{"compound": "Cs2MnI4", "space_group": "No. 11", "method": "DFT (r2SCAN)", "average volume per atom [Å3/atom]": 49}
{"compound": "MgReH8", "space_group": "No. 12", "method": "DFT (PBEsol)", "average volume per atom [Å3/atom]": 8}
{"compound": "Sc2Ni", "space_group": "No. 70", "system": "non-spin-polarized", "method": "DFT (PBE)", "average volume per atom [Å3/atom]": 19}
{"compound": "LiO3", "space_group": "No. 102", "method": "DFT (r2SCAN)", "calculated minimum direct band gap [eV]": 1.41}
{"compound": "V2MoN3", "space_group": "No. 194", "method": "DFT (PBE)", "heat of formation [eV atom⁻¹]": -0.9}
{"compound": "Y3HgGa5", "space_group": "P-62m", "system": "no spin", "method": "DFT (r2SCAN)", "rigidity modulus [GPa]": 50, "tensile modulus [GPa]": 123}
{"compound": "Co6NiPd", "space_group": "No. 194", "method": "DFT (r2SCAN)", "heat of formation [eV atom⁻¹]": 0.0}
{"compound": "LiPd2Cd", "space_group": "No. 225", "method": "DFT (r2SCAN)", "heat of formation [eV atom⁻¹]": -0.5}
{"compound": "LiCrPb6S2", "space_group": "No. 8", "method": "DFT (PBEsol)", "maximum local magnetic moment [Bohr magnetons]": 2.50, "μ_0M [T]": 0.00, "absolute spin polarisation at the Fermi level [%]": 0.0, "FM stabilisation energy against the most favourable competing order [meV per magnetic atom]": -8}
{"compound": "ClO2F", "space_group": "P1", "method": "r²SCAN+rVV10", "heat of formation [eV atom⁻¹]": -0.3}
{"compound": "LiEuOTe", "space_group": "P4/nmm", "method": "the Hubbard-I limit (on PBEsol, with multiplets scaled to measurement)", "energy to transfer an electron from the filled bands into the 4f shell [eV]": 2.2, "lanthanide valence in the Hubbard-I approximation": 3}
{"compound": "ThFe2B2", "space_group": "No. 139", "method": "DFT (PBE)", "ρ_calc [g/cm^3]": 9.34, "formation energy ΔE_cp relative to the most competing phases [meV/atom]": 22, "crystal binding energy relative to isolated atoms [eV atom⁻¹]": 6.15, "density of states at the Fermi energy [per eV per atom]": 0.78}
{"compound": "Cs4AgCl5", "space_group": "No. 5", "method": "r²SCAN+rVV10", "average volume per atom [Å3/atom]": 32}
{"compound": "CsHgAs", "space_group": "No. 194", "method": "r²SCAN+rVV10", "ρ_calc [g/cm^3]": 6.60, "formation energy ΔE_cp relative to the most competing phases [meV/atom]": -15, "crystal binding energy relative to isolated atoms [eV atom⁻¹]": 1.99, "density of states at the Fermi energy [per eV per atom]": 0.03}
{"compound": "WOF4", "space_group": "No. 85", "system": "non-spin-polarized", "observed": "WOF4 (monoclinic, C2/m): formation enthalpy -1445 kJ/mol", "method": "r²SCAN+U+rVV10", "heat of formation [eV atom⁻¹]": -2.7}
{"compound": "Rb2PdCl4", "space_group": "No. 123", "method": "DFT (PBE)", "ρ_calc [g/cm^3]": 2.88, "formation energy ΔE_cp relative to the most competing phases [meV/atom]": -54, "crystal binding energy relative to isolated atoms [eV atom⁻¹]": 3.00}
{"compound": "CsAu3S2", "space_group": "P-3m1", "method": "r²SCAN+rVV10", "calculated E_gap [eV]": 2.1}
{"compound": "Mo3Ru4Pd", "space_group": "P-6m2", "method": "DFT (r2SCAN)", "rigidity modulus [GPa]": 134, "tensile modulus [GPa]": 347}
{"compound": "EuPdAs", "space_group": "No. 194", "method": "r²SCAN+U", "E(trivalent) − E(divalent) [eV per ion]": 0.48, "volume contraction on going from the divalent to the trivalent state [%]": 9.6}
{"compound": "WOCl3", "space_group": "No. 5", "method": "r²SCAN+U+rVV10", "ρ_calc [g/cm^3]": 4.01}
{"compound": "URh2Si2", "space_group": "No. 129", "method": "DFT (r2SCAN)", "net magnetic moment μ [Bohr magnetons per atom]": 0.0}
{"compound": "LiMgRh2B", "space_group": "P4/mbm", "method": "DFT (PBE)", "calculated E_gap [eV]": 0.0}
{"compound": "Na3SbS3", "space_group": "No. 160", "method": "DFT (PBE)", "compression modulus [GPa]": 17}
{"compound": "tetragonal TlInSe2", "observed": "volume 27.90 Å³/atom (diffraction)", "method": "DFT (r2SCAN)", "average volume per atom [Å3/atom]": 29}
{"compound": "Hf3Nb2N4", "space_group": "No. 166", "method": "DFT (r2SCAN)", "net magnetic moment μ [Bohr magnetons per atom]": 0.0}
{"compound": "Rb4BiSbCl12", "space_group": "No. 166", "method": "r²SCAN+rVV10", "heat of formation [eV atom⁻¹]": -1.7}
{"compound": "Si4HBr", "space_group": "P3m1", "method": "optB86b-vdW", "heat of formation [eV atom⁻¹]": -0.1}
{"compound": "Zn2Al2S5", "space_group": "No. 156", "method": "r²SCAN+rVV10", "heat of formation [eV atom⁻¹]": -1.0}
{"compound": "RhTe6I3", "space_group": "No. 167", "method": "r²SCAN+D4", "average volume per atom [Å3/atom]": 35}
{"compound": "Ba2Ti2Ta3O9", "space_group": "No. 123", "method": "DFT (r2SCAN)", "heat of formation [eV atom⁻¹]": -3.0}
{"compound": "Fe2VO5", "space_group": "No. 15", "method": "PBE+U", "maximum local magnetic moment [Bohr magnetons]": 3.88, "μ_0M [T]": 0.00, "FM stabilisation energy against the most favourable competing order [meV per magnetic atom]": -86}
{"compound": "LaRh3B2", "space_group": "No. 191", "system": "non-spin-polarized", "method": "DFT (r2SCAN)", "rigidity modulus [GPa]": 98, "tensile modulus [GPa]": 254}